cubic TaC: theory against experiment

Young's modulus. Experiment gives 560 GPa and 537 GPa (face-centered cubic). Calculations give 564 GPa with revTPSS, 588.7 GPa with LDA, 603 GPa with PBE0, 600.4 GPa with HSE06, 548 GPa with rev-vdW-DF2, 543 GPa with B3LYP, 540.8 GPa with GGA-PBE, 463 GPa with vdW-DF2, 521 GPa with RPBE, 566.6 GPa with GGA-PBEsol, 567 GPa with r²SCAN, 617 GPa with r2SCAN0, 574 GPa with r2SCAN+D4 and 533 GPa with optB88-vdW.

Superconducting temperature. Experiment gives 10.2 K (stoichiometric TaC1.00, inductive method), 10.3 K (by magnetic susceptibility, on a powder) and 10 K (approximate value). Calculations give 7.9 K with PBEsol+SOC, 13 K with r2SCAN, by Allen and Dynes formula, 11.7 K with anisotropic Eliashberg theory in r2SCAN, 9.1 K with PBEsol+SOC, by McMillan's formula, 7.4 K with isotropic Eliashberg theory in PBEsol, 7.6 K with anisotropic Eliashberg theory in PBEsol, 11 K with r²SCAN, 11.4 K with isotropic Eliashberg theory in r2SCAN, 13 K with r2SCAN, by McMillan's formula and 9.5 K with PBEsol+SOC, by Allen and Dynes formula.

Lattice constant a. Experiment gives 4.455 Å (rock-salt (B1), most probable value of several determinations), 4.456 Å, 4.45 Å and 4.445 Å (rock salt). Calculations give 4.414 Å with LDA, 4.49 Å with B3LYP, 4.443 Å with HSE06, 4.459 Å with vdW-DF3-opt2, 4.449 Å with PBE0, 4.44 Å with GGA-PBEsol, 4.554 Å with vdW-DF2, 4.495 Å with RPBE, 4.477 Å with GGA-PBE, 4.463 Å with r²SCAN, 4.49 Å with revPBE, 4.454 Å with r2SCANh, 4.443 Å with r2SCAN0 and 4.524 Å with BLYP.

Bulk modulus. In the lab it is 344 GPa (room-temperature experiment of Brown et al. 1966) and 330 GPa (298 K, isothermal). Calculations give 346.2 GPa with GGA-PBEsol, 340.7 GPa with r²SCAN, 334 GPa with rev-vdW-DF2, 353.3 GPa with HSE06, 340.2 GPa with r2SCAN+SOC, 360.6 GPa with LDA, 325.5 GPa with PBE+SOC, 363 GPa with r2SCAN0, 255.7 GPa with PET-MAD-S 1.6 (machine-learned potential), 325.9 GPa with SevenNet-l3i5 (machine-learned potential), 299 GPa with BLYP, 311.2 GPa with rVV10, 326.6 GPa with GGA-PBE and 355 GPa with PBE0.

Lattice thermal conductivity at 300 K. Measurements give 22.3 W/(m K) (thermal conductivity, ceramic, 298 K), 22.2 W/(m K) (thermal conductivity, ceramic, 298 K, hot-pressed or sintered), 22 W/(m K) (thermal conductivity, fcc) and 23 W/(m K) (thermal conductivity, fcc). Calculations give 150 W/(m K) with r²SCAN.

C11. In the lab it is 595 GPa (B1, single crystal, ultrasonics) and 550 GPa (B1, single crystal, neutron data). Calculations give 813 GPa with LDA, 818 GPa with PBE0, 764 GPa with r2SCAN+D4, 619.8 GPa with PET-MAD-S 1.6 (machine-learned potential), 796.1 GPa with HSE06, 827 GPa with r2SCAN0, 727.5 GPa with GGA-PBE, 688 GPa with B3LYP, 805 GPa with revPBE+D3, 777.2 GPa with GGA-PBEsol, 776 GPa with vdW-DF-cx, 745.5 GPa with r²SCAN, 759 GPa with vdW-DF3-opt2 and 753 GPa with rev-vdW-DF2.